Sc5Pb3 (P63/mcm) by BEEF-vdW -> cell volume per atom 24.8 Å3/atom [expt.: volume = 23.90 Å³/atom (diffraction)]
full-Heusler Co2VGa by r2SCAN meta-GGA -> cohesion energy 4.56 eV per atom
Ru2MnGe (Fm-3m) by HSE06 hybrid DFT -> Mn spin moment 3.78 μ_B [expt.: ordered moment = 3.8 μB (for Mn, neutron diffraction)]
scheelite-type barium tungstate by vdW-DF-cx -> elastic constant C33 82.9 GPa, elastic constant C44 27.8 GPa, elastic constant C66 36.7 GPa
Ce3Pd3Bi4 (I-43d) by vdW-DF2 -> Ce spin moment 0.95 μ_B
europium(III) tungstate (C2/c) by r2SCAN meta-GGA -> cell volume per atom 14.0 Å3/atom [expt.: volume = 13.89 Å³/atom (diffraction)]
iron trigallide (P42/mnm) by PBE+D3 -> unit cell dimension a 6.208 angstrom, cell length c 6.478 angstrom [expt.: a = 6.26, c = 6.58 Å (diffraction)]
stibnite antimony(III) sulfide by B3LYP -> cell volume per atom 30.8 Å3/atom [expt.: volume = 24.38 Å³/atom (293 K, diffraction)]
trigonal lithium hexafluorozirconate by revPBE (remark: the highest polar mode's) -> TO(Γ) frequency 458 cm^-1
PbF2 (Fm-3m) by optB88-vdW -> unit cell dimension a 5.956 angstrom [expt.: a = 5.927 Å (β, fluorite type)]
orpiment (diarsenic trisulfide) (P21/c), lattice parameters and atomic positions from r2SCAN+rVV10 by RPA -> cohesion energy 2.96 eV per atom [expt.: As2S3 (phase not stated): cohesive energy = 3.32 eV per atom (heats of formation)]
lithium metasilicate (Cmc21) by vdW-DF-cx -> cell volume per atom 10.0 Å3/atom [expt.: volume = 9.84 Å³/atom (diffraction)]
bertrandite Be4Si2O7(OH)2 by SCAN, Reuss's bound, as under hydrostatic pressure -> incompressibility 64 GPa [expt.: bulk modulus = 72 GPa (bertrandite, high-pressure X-ray diffraction)]
B19 TiPd (Pmma) by HSE06+D3 (remark: in its own antiferromagnetic order) -> total magnetic moment per atom 0.00 μ_B/atom
Pb2Nb2O3(SeO3)4 (C2/c) by LAK -> ΔEf -1.66 eV per atom
orthorhombic beryllium silicon nitride by AM05 -> elastic constant C33 511 GPa, elastic constant C44 154 GPa, elastic constant C66 180 GPa
NaVSi2O6 pyroxene by revTPSS -> unit cell dimension a 9.745 angstrom, unit cell dimension b 8.739 angstrom, cell length c 5.310 angstrom, β 106.80 ° [expt.: a = 9.634, b = 8.741, c = 5.296 Å (on the paper's own axes)]
lithium metagermanate (Cmc21) by MS2 (remark: without LO-TO splitting) -> highest-frequency Γ mode without LO–TO splitting 837 cm^-1
La2S3 (Pnma) by AM05 -> calculated minimum direct energy gap 0.88 eV [expt.: La2S3 (γ, Th3P4-defect structure, I-43d): optical gap = 2.9 eV]
B4C (Cm) by vdW-DF3-opt2 -> ΔEf -0.12 eV per atom [expt.: B4C (R-3m): formation enthalpy = -17.1 kcal/mol (298 K)]
orthorhombic CsPbBr3 (Pnma) by r2SCAN0 -> high-frequency relative permittivity 3.75
EuBiW2O9 (Pnma) by r2SCAN+D3 -> ΔEf -2.39 eV per atom
K2CrO4 (Pnma) by optB86b-vdW (remark: without LO-TO splitting) -> highest-frequency Γ mode without LO–TO splitting 951 cm^-1
D03 Fe3Ga (Fm-3m) by rev-vdW-DF2 -> cell volume per atom 11.7 Å3/atom [expt.: Fe3Ga (Pm-3m): volume = 12.67 Å³/atom (diffraction)]